HSE06 hybrid DFT predicts that Ag2CdSiSe2Te2 in Fmm2 (+2% biaxial strain in the (001) plane) has a theoretical band gap of 0.89 eV.

HSE06 hybrid DFT gives SrPbH$_{2}$O$_{2}$ClBr in No. 156 (+1.6% uniaxial strain along [11-20]) a theoretical band gap of 4.10 eV.

DFT-LDA predicts that the indium bromide InBr in No. 63 has a theoretical band gap of 0.61 eV. Experimentally, InBr (Cmcm) has a band gap of 2.13 eV (single crystal, 2 K, wavelength-modulated absorption).

r2SCAN meta-GGA predicts that the scandium indium silver selenide Sc$_{2}$InAgSe$_{4}$ in No. 10 has a theoretical band gap of 0.00 eV.

HSE06 hybrid DFT predicts that GeO in No. 36 has a theoretical band gap of 2.73 eV.

r2SCAN+rVV10 gives CrB in Cmcm (+1.5% shear strain between [001] and [010]) a theoretical band gap of 0.00 eV. Measurements on unstrained CrB (orthorhombic, Bf type, Cmcm) find a band gap of 0 eV (metallic, no gap).

LDA+U predicts that monoclinic Ba2UP2O10 in C2/m has a theoretical band gap of 3.31 eV.

r2SCAN meta-GGA gives Bi2O2S in Pnnm (at 6 GPa) a theoretical band gap of 1.17 eV.

HSE06 hybrid DFT predicts that the cesium lead telluride Cs$_{2}$PbTe$_{2}$ in No. 72 (-2.4% biaxial strain in the (001) plane) has a theoretical band gap of 2.12 eV.

TASK gives LaTa2Ge2 in I4/mmm (+1.5% biaxial strain in the (100) plane) a theoretical band gap of 0.00 eV.

OFR2 predicts that intermetallic Pt$_{4}$AuCu$_{5}$ in No. 123 has a theoretical band gap of 0.00 eV.

HSE06+D3(BJ) predicts that HfZr2S2Te4 in Cm (+2.4% biaxial strain in the (001) plane) has a theoretical band gap of 0.49 eV.

HSE06+D3(BJ) gives SbPS in No. 129 (on the lattice of SbPSe) a theoretical band gap of 0.00 eV.

HSE12s predicts that the chromium tantalum zirconium boride CrTa$_{4}$ZrB$_{6}$ in No. 10 has a theoretical band gap of 0.00 eV.

GGA-PBEsol predicts that ordered Hf$_{0.5}$Zr$_{0.25}$Ti$_{0.25}$Si in No. 6 (-4.5% uniaxial strain along [100]) has a theoretical band gap of 0.00 eV.

DFT-LDA gives cubic cerium gallium oxide (CeGaO3) in Pm-3m, No. 221 a theoretical band gap of 0.00 eV.

DFT-LDA predicts that Na$_{5}$HF$_{4}$ in No. 12 (+1% biaxial strain in the (010) plane, other dimensions held) has a theoretical band gap of 3.72 eV.

BEEF-vdW predicts that LiSc2BiO6 in R3 (-1.5% biaxial strain in the (0001) plane) has a theoretical band gap of 2.02 eV.

HSE06 hybrid DFT gives NiWO4 in P2/c (spins 90° spiral) a theoretical band gap of 3.74 eV. When NiWO4 (monoclinic wolframite, P2/c) is measured, the band gap is 3.0 eV (powder, 300 K, optical absorption).

HSE06 hybrid DFT predicts that Cd4SSe3 in Pmm2 (on the lattice of Hg4SSe3) has a theoretical band gap of 1.52 eV.

GGA-PBEsol gives layered perovskite Sr$_{2}$RuO$_{4}$ in No. 139 a theoretical band gap of 0.00 eV.

DFT-LDA predicts that HfTeHI in No. 160 (+2.25% shear strain between [1-100] and [0001]) has a theoretical band gap of 1.31 eV.

PBEsol+SOC predicts that intermetallic Mn$_{3}$Co in No. 194 (at 2 GPa) has a theoretical band gap of 0.00 eV.

PBEsol+D3 predicts that SeOH$_{2}$ in No. 29 has a theoretical band gap of 2.11 eV.